DFT results

- BaGd2CuO5 in Pnma: LDA computed minimum vertical gap between the valence and conduction bands 0.69 eV
- rock-salt KBr in Fm-3m: r2SCANh computed minimum vertical gap between the valence and conduction bands 5.69 eV [measured: band gap = 7.4 eV]
- M-type hexaferrite PbFe$_{12}$O$_{19}$: HSE06 computed minimum vertical gap between the valence and conduction bands 3.13 eV
- SrHfO3 in Pnma: HSE06, corrected for spin-orbit coupling computed minimum vertical gap between the valence and conduction bands 5.76 eV [measured: SrHfO3 (Pnma): band gap = 6.1 eV (film, spectroscopic ellipsometry)]